Simulation summary

Calculations on the point defect Hᵢ (q = 0) in ordered AgTe₀.₅S₀.₅ in #36 (32-atom cell) with GGA-PBEsol yield a near-Fermi-level density of states (DOS, window half-width ≈ 0.4 eV) of 0.179 states/eV per atom.
With GGA-PBEsol, we obtain for ZrPtNi2Pd2 in Imm2 a near-Fermi-level density of states (DOS, window half-width ≈ 0.4 eV) of 0.969 states/eV per atom, a G_VRH of 88.51 GPa, a VRH Young's modulus of 233.4 GPa, a frequency of the highest optical mode at Γ in the computed cell of 369.2 cm⁻¹, a Poisson's ratio (Voigt–Reuss–Hill average) of 0.319 and a polycrystalline longitudinal sound velocity of 5.257 km s⁻¹.
Calculations on La₅B₂N₄O₂ in #2 with OFR2 yield a near-Fermi-level density of states (DOS, window half-width ≈ 0.4 eV) of 0.253 states/eV per atom.
With GGA-PBEsol, we obtain for TaNb2Mo3 in Pmma a near-Fermi-level density of states (DOS, window half-width ≈ 0.4 eV) of 0.732 states/eV per atom, a G_VRH of 82.04 GPa, a VRH Young's modulus of 220.5 GPa, a Poisson's ratio (Voigt–Reuss–Hill average) of 0.344, a polycrystalline longitudinal sound velocity of 5.567 km s⁻¹ and an aggregate shear-wave velocity VS of 2.717 km s⁻¹.
With HSE, we obtain for a neutral Nb-on-W antisite in Ta3NbW2Ru2 in Pmm2 (32-atom cell) a near-Fermi-level density of states (DOS, window half-width ≈ 0.4 eV) of 0.342 states/eV per atom.
Calculations on CoNiSi in Pnma with vdW-DF3-opt1 yield a near-Fermi-level density of states (DOS, window half-width ≈ 0.4 eV) of 0.777 states/eV per atom.
Calculations on the point defect Zr_Ta (q = 0) in HfZrTa₂Ge₂ in #107 (30-atom cell) with r2SCAN+rVV10+SOC yield a near-Fermi-level density of states (DOS, window half-width ≈ 0.4 eV) of 0.500 states/eV per atom.
Calculations on NiAg₈In₅ in #38 with mBEEF yield a near-Fermi-level density of states (DOS, window half-width ≈ 0.4 eV) of 0.330 states/eV per atom.
Calculations on SrCr₂As₂ in #139 with OFR2 (remark: not the ground state) yield a near-Fermi-level density of states (DOS, window half-width ≈ 0.4 eV) of 0.625 states/eV per atom, a spin polarisation near the Fermi level of -16.46 % and a highest spin moment of any atom of 2.649 Bohr magnetons. Experiment gives it an ordered moment of 1.9 μB (for Cr, give or take 0.1, at 12 K, by neutron diffraction, on a polycrystal).
With DFT-LDA, we obtain for the point defect v_V (q = 0) (site 1 of 2) in W₂V₂S₇Se in #8 (24-atom cell) (remark: doubtful: the cell, or its vacuum, may be too small for this result) a near-Fermi-level density of states (DOS, window half-width ≈ 0.4 eV) of 0.264 states/eV per atom, a spin polarisation near the Fermi level of 0.18 %, a total spin moment per cell of 0.342 Bohr magnetons and a highest spin moment of any atom of 0.116 Bohr magnetons.
Calculations on MoIr₂ in #141 with r2SCAN+SOC yield a near-Fermi-level density of states (DOS, window half-width ≈ 0.4 eV) of 0.686 states/eV per atom.
Calculations on Ru substituting for Ge in FeGe2 in I4/mcm (1 in 16) with r²SCAN yield a near-Fermi-level density of states (DOS, window half-width ≈ 0.4 eV) of 0.441 states/eV per atom, a spin polarisation near the Fermi level of -11.69 %, a total spin moment per cell of 15.81 Bohr magnetons and a highest spin moment of any atom of 2.240 Bohr magnetons.
Calculations on the point defect v_V (q = 0) in HfTa₄VC₄ in #166 (40-atom cell) with r²SCAN yield a near-Fermi-level density of states (DOS, window half-width ≈ 0.4 eV) of 0.300 states/eV per atom.
Calculations on a neutral H interstitial in Cs2RuCl2Br4 in I4/mmm (36-atom cell) with GGA-PBEsol yield a near-Fermi-level density of states (DOS, window half-width ≈ 0.4 eV) of 0.456 states/eV per atom, a spin polarisation near the Fermi level of -83.88 %, a total spin moment per cell of 7 Bohr magnetons and a highest spin moment of any atom of 1.228 Bohr magnetons.
With DFT-LDA, we obtain for Na substituting for Mg in AlB2-type MgB2 in P6/mmm (1 in 8) a near-Fermi-level density of states (DOS, window half-width ≈ 0.4 eV) of 0.235 states/eV per atom.
With BEEF-vdW, we obtain for diiron silicide (Fe₂Si) in #164 a near-Fermi-level density of states (DOS, window half-width ≈ 0.4 eV) of 0.621 states/eV per atom, a spin polarisation near the Fermi level of 28.74 % and a highest spin moment of any atom of 2.553 Bohr magnetons.
Calculations on Ti₂TaVN₂ in #99 with SCAN+rVV10 yield a near-Fermi-level density of states (DOS, window half-width ≈ 0.4 eV) of 0.486 states/eV per atom.
With optB88-vdW, we obtain for Ag₄Cu in #12 a near-Fermi-level density of states (DOS, window half-width ≈ 0.4 eV) of 0.275 states/eV per atom.
With r²SCAN, we obtain for the point defect Li_V in spinel Mg₂VO₄ (1 in 4) a near-Fermi-level density of states (DOS, window half-width ≈ 0.4 eV) of 0.106 states/eV per atom, a total spin moment per cell of 0.001 Bohr magnetons and a highest spin moment of any atom of 0.000 Bohr magnetons.
With rev-vdW-DF2, we obtain for CaRhBi2 in P4/nmm a near-Fermi-level density of states (DOS, window half-width ≈ 0.4 eV) of 0.608 states/eV per atom.
Calculations on the point defect Mn_W in ZrWCoSi₂ in #119 (1 in 5) with GGA-PBEsol yield a near-Fermi-level density of states (DOS, window half-width ≈ 0.4 eV) of 0.857 states/eV per atom, a spin polarisation near the Fermi level of -19.45 %, a total spin moment per cell of 6.176 Bohr magnetons and a highest spin moment of any atom of 1.931 Bohr magnetons.
With rev-vdW-DF2, we obtain for Ga substituting for V in MoVSe2Te2 in P-6m2 (1 in 4) a near-Fermi-level density of states (DOS, window half-width ≈ 0.4 eV) of 0.525 states/eV per atom, a spin polarisation near the Fermi level of 14.66 % and a highest spin moment of any atom of 1.142 Bohr magnetons.
With r2SCAN+rVV10, we obtain for the point defect Mn_Ge (q = 0) in La₂Mn₂CGe₂ in #12 (28-atom cell) a near-Fermi-level density of states (DOS, window half-width ≈ 0.4 eV) of 0.689 states/eV per atom, a spin polarisation near the Fermi level of -12.50 %, a total spin moment per cell of 27.73 Bohr magnetons and a highest spin moment of any atom of 3.672 Bohr magnetons.
With HSE, we obtain for N substituting for O in YbBi2O4I in P4/mmm (1 in 16) a near-Fermi-level density of states (DOS, window half-width ≈ 0.4 eV) of 0.376 states/eV per atom.